| Formula | Symmetry | System | observed | Functional | Remark | Volume [Å³ per atom] |
|---|---|---|---|---|---|---|
| GeH4 | C2/c | - | - | DFT-LDA | doubtful: it relaxed to a cell whose proportions differ from the given one's by over 8% | 9.8 |
| C6H2Cl2O4 | P2_1/c, No. 14 | -1% isotropic strain within the (001) plane | unstrained C6H2Cl2O4 (P21/c): volume = 12.31 Å³/atom (100 K, diffraction) | rVV10 | - | 12.0 |
| ZnZr4Hf | P4/mmm, No. 123 | - | - | PET-OMat-S (machine-learned potential) | - | 21.7 |
| MoTiWS6 | P3m1, No. 156 | - | - | rVV10 | - | 18.8 |
| Ba4BiO6 | R-3c | - | - | DFT (PBEsol) | - | 18.6 |
| delta-Sb2Te | - | uniaxially strained by +3% along [11-20] | - | r2SCAN+D3(BJ) | - | 31.9 |
| IrFe3 | P4/mmm, No. 123 | - | - | DFT (PBEsol) | - | 12.3 |
| TaRu2RhAl2 | P4mm | - | - | PET-OMat-S (machine-learned potential) | - | 14.5 |